Simulation summary

HSE predicts that the (0 0 1) facet of gamma-PbCsI3 (space group Pnma) (8.8 Å thick film) has an ionization energy of 6.22 eV. Experiment gives PbCsI3 (orthorhombic perovskite, Pnma) an ionisation energy of 6.25 eV (film, UPS with fitted band onset).
GGA-PBEsol predicts that a sheet of Pb4S2TeSe (remark: doubtful) has an ionization energy of 4.25 eV.
mBEEF predicts that the (100) surface of FrTl2Cl3 (space group I4/mmm) (7.0 Å film) has an ionization energy of 5.81 eV.
HSEsol predicts that the (1 0 0) facet of AuCs2H5 (space group I4mm) (6.2 Å thick film) has an ionization energy of 3.63 eV.